Calculated properties

FeNi₄Pt (Cmmm, orthorhombic), (100) biaxial strain, ε = +1.5% / PBEsol / mean atomic volume: 12 Å3/atom
Ga3B3As4P2 (P3m1) / r2SCAN / mean atomic volume: 17 Å3/atom
FeNi₄Rh (Amm2, orthorhombic) / PBEsol / mean atomic volume: 11 Å3/atom
Ga₂OTi₆ (Fm3̄m, cubic) / HISS+SOC / mean atomic volume: 14 Å3/atom
copper metavanadate (P1̄, triclinic) / r2SCAN / mean atomic volume: 12 Å3/atom
C5H13Cl3N2Zn (P21) / PET-MAD-S 1.6+D3(BJ) (machine-learned potential) / mean atomic volume: 11 Å3/atom [lab value: volume = 11.21 Å³/atom (293 K, diffraction)]
Mo₂Ru₃ (P3m1, trigonal), under an applied pressure of 12 GPa / r2SCAN / mean atomic volume: 14 Å3/atom
Pt₄Sc₃Zn₂ (C2/m, monoclinic) / r2SCAN / mean atomic volume: 17 Å3/atom
Sn7S6Se (R-3) / PBEsol / mean atomic volume: 24 Å3/atom
PdTa (P4/nmm, tetragonal), (001) biaxial strain, ε = +1.5% / PET-MAD-S 1.6 (machine-learned potential) / mean atomic volume: 17 Å3/atom
Mo2CoPt2CuAl2 (P-4m2) / MACE-MPA-0 (machine-learned potential) / mean atomic volume: 14 Å3/atom
C3HClS3 (P21/c) / rVV10 / mean atomic volume: 18 Å3/atom [lab value: volume = 18.71 Å³/atom (295 K, diffraction)]
hcp indium (P6₃/mmc, hexagonal) / optPBE-vdW / mean atomic volume: 28 Å3/atom [lab value: In (I4/mmm): volume = 25.49 Å³/atom (diffraction)]
C₄H₉NO₄S (Pc, monoclinic) / rVV10 / mean atomic volume: 9 Å3/atom [lab value: volume = 9.66 Å³/atom (133 K, diffraction)]
CoGeMnRh (F4̄3m, cubic), ε_[111] = -1%, uniaxial / LDA / mean atomic volume: 12 Å3/atom
FeGe2F6 (P-1) / rev-vdW-DF2 / mean atomic volume: 16 Å3/atom